First-principles data

MACE-MPA-0 (machine-learned potential) predicts that ScZrP2 [Fd-3m] has a v_t (polycrystal) of 4.285 km s⁻¹ and a Debye temperature from elastic constants of 534.4 K.

Measurements on ZnAl2O4 (Fd-3m) find a volume of 9.44 Å³/atom (diffraction). PET-MAD-S 1.6 (machine-learned potential) predicts that ZnAl2O4 spinel has a V/N of 9.4 Å^3/atom.

GGA-PBEsol gives Rb2TeO2F4 [I4/m] (-2.25% uniaxial strain along [100], other dimensions held) a reflectivity at 589 nm of 5.723 %, an index of refraction at 589 nm of 1.629, an extinction coefficient k at 589 nm of 0.000, an index of refraction at 193 nm of 1.499 and an extinction coefficient k at 193 nm of 0.173.

DFT-LDA predicts that CO2 [P42/mnm] has a calculated energy band gap of 6.43 eV.

r²SCAN predicts that ordered SrTe0.8Se0.2 [C2/m] has a V/N of 36.4 Å^3/atom.

rVV10 gives CS2 [Cmce] (remark: doubtful) an electron effective mass m* of 0.92 m0.

HISS predicts that Ta5WMn4 [P4/mmm] (at p = 3 GPa) has a DOS near E_F (about ±0.2 eV) of 0.286 states/eV per atom.

GGA-PBEsol predicts that Mg6MnAs2 [P-62m] (under uniaxial strain of -1.5% in the [0001] direction) (remark: doubtful: differences from other cells or methods may come from unequal k-meshes, smearings or other settings) has an E_MAE (easy axis > 0) of 0.005 meV/atom and a K_u of 0.040 MJ/m³.

r²SCAN gives MnPtCu2 [P4/mmm] a formation energy from the elements of -0.33 eV per atom.

PBEsol+DMFT predicts that MnFe5Ga4 [P4/mmm] (under +3.38% shear between [100] and [001]) has a largest long-lived d-shell local moment in the paramagnetic state of 2.207 μ_B and a largest instantaneous d-electron local moment of 2.760 μ_B.

r²SCAN gives Zr3Si5C8 [P3m1] a V/N of 12.5 Å^3/atom.

r²SCAN predicts that Fe3Al2Ga [P-3m1] has a DOS near E_F (about ±0.2 eV) of 0.757 states/eV per atom, a spin polarisation of the electronic states near the Fermi level of -53.87 % and a maximum site-projected spin moment of 2.372 μ_B.

GGA-PBEsol predicts that ordered RbAl0.5Ga0.5S2 [C2] has a V/N of 31.3 Å^3/atom.

SevenNet-0 (machine-learned potential) gives AlAgF6 [R-3] a G_H of 21.61 GPa, a polycrystalline Young's modulus (Hill) of 52.86 GPa, an elastic stiffness c11 of 53.93 GPa, an elastic stiffness c12 of 3.77 GPa, an elastic stiffness c13 of 30.47 GPa and an elastic stiffness c33 of 76.14 GPa.

GGA-PBEsol predicts that FeCoMn [Pnma] has a formation energy from the elements of -0.05 eV per atom.

GGA-PBEsol gives Mn3FeHg2Al2 [Fmmm] (remark: without LO-TO splitting) a highest Γ-point phonon frequency of 313 cm-1.